formula	symmetry	functional	remark	result	experimental value
YUSi2O8	No. 119	HSE	-	calculated E_g^dir 3.20 eV	-
Pb3O(OH)2I2	C2/m	HSE	-	calculated E_g^dir 3.42 eV; calculated band gap with SOC 2.86 eV; calculated lowest direct bandgap including spin-orbit interaction 3.06 eV	-
C17H12Mn2O5	Pmn21	HSE	-	calculated E_g^dir 3.21 eV; calculated band gap with SOC 3.20 eV	-
solid ethanol (C2H6O)	No. 7	HSE	-	calculated E_g^dir 7.77 eV; calculated band gap with SOC 7.73 eV	-
Sr6P2NCl3	No. 12	r2SCAN+rVV10	-	calculated E_g^dir 1.86 eV	-
Rb3Ag2HgF9	No. 164	HSE	-	calculated E_g^dir 0.34 eV	-
AgIn3Sb2Te2	No. 115	GW (G0W0 from HSE06)	-	calculated E_g^dir 0.53 eV; quasiparticle residue at the top of the valence band 0.74; QP renormalization factor Z_CBM 0.76	-
Fr2NaSbF6	No. 225	r²SCAN	-	calculated E_g^dir 4.81 eV; calculated band gap with SOC 4.31 eV; calculated lowest direct bandgap including spin-orbit interaction 4.68 eV	-
RbTlHfBr6	P-31c	r2SCAN+rVV10	-	calculated E_g^dir 3.62 eV; calculated band gap with SOC 3.41 eV	-
KGa(SeO4)2	C2/m	HSE	-	calculated E_g^dir 5.19 eV; calculated band gap with SOC 5.04 eV	-
CsNp2O7	Pm	r2SCAN+U	-	calculated E_g^dir 1.40 eV; calculated band gap with SOC 0.83 eV	-
Rb2NaNbTe4	No. 121	r2SCAN+rVV10	-	calculated E_g^dir 1.16 eV; calculated band gap with SOC 1.02 eV	-
type-II clathrate Ge	No. 227	HSE	-	calculated E_g^dir 1.42 eV; calculated band gap with SOC 1.42 eV	-
K2Y2HfTe6	No. 12	r2SCAN+rVV10	-	calculated E_g^dir 1.67 eV; calculated band gap with SOC 0.82 eV	-
Rb3NaU2S6	No. 12	HSE	-	calculated E_g^dir 2.43 eV	-
CeMgI6	No. 162	HSE	-	calculated E_g^dir 1.60 eV; calculated band gap with SOC 1.41 eV; calculated lowest direct bandgap including spin-orbit interaction 1.41 eV	-
cubic double perovskite Sr2MgMoO6	-	HSE	-	calculated E_g^dir 3.48 eV; calculated band gap with SOC 3.40 eV	Sr2MgMoO6 (I4/m): band gap 2.7 eV (powder, diffuse reflectance)
V3SIBr6	No. 8	HSE	-	calculated E_g^dir 2.11 eV; calculated band gap with SOC 2.04 eV	-
CdZnTe2	Cm	GW (G0W0 from r2SCAN)	-	calculated E_g^dir 2.09 eV; quasiparticle residue at the top of the valence band 0.78; QP renormalization factor Z_CBM 0.80; calculated band gap with SOC 1.85 eV; calculated lowest direct bandgap including spin-orbit interaction 1.85 eV	-
AgBSe2	No. 9	HSE	-	calculated E_g^dir 2.41 eV; calculated band gap with SOC 1.92 eV	-
Co(BC4N4)2·2H2O	C2	r2SCAN+rVV10	-	calculated E_g^dir 1.62 eV	-
SnGe4Te5	Immm	HSE	-	calculated E_g^dir 0.24 eV; calculated band gap with SOC 0.11 eV; calculated lowest direct bandgap including spin-orbit interaction 0.11 eV	-
Cs2NaGdBr6	No. 225	HSE	-	calculated E_g^dir 5.26 eV	-
CaTiN2	No. 129	HSE	-	calculated E_g^dir 1.94 eV; calculated band gap with SOC 1.92 eV	-
LaBSe3	No. 14	HSE	-	calculated E_g^dir 2.15 eV; calculated band gap with SOC 1.81 eV	-
AcFePtO6	No. 149	HSE	-	calculated E_g^dir 1.68 eV; calculated band gap with SOC 1.50 eV	-
PdCl5	No. 2	HSE	-	calculated E_g^dir 1.75 eV	-
La2GaSbO7	No. 74	HSE	-	calculated E_g^dir 3.94 eV; calculated band gap with SOC 3.94 eV; calculated lowest direct bandgap including spin-orbit interaction 3.94 eV	-
bixbyite Ga2O3	-	HSE	-	calculated E_g^dir 4.44 eV; calculated band gap with SOC 4.32 eV	Ga2O3 (phase not stated): band gap 4.8 eV (native surface oxide on Ga); Ga2O3 (β, C2/m): smallest direct gap 4.9 eV (ARPES)
K2PmSmS4	No. 10	HSE	4f levels left out	calculated E_g^dir 3.13 eV	-
RbUTaS6	No. 149	HSE	-	calculated E_g^dir 1.88 eV; calculated band gap with SOC 1.62 eV; calculated lowest direct bandgap including spin-orbit interaction 1.62 eV	-
Ba3CeFe2O8	No. 164	HSE	-	calculated E_g^dir 3.49 eV	-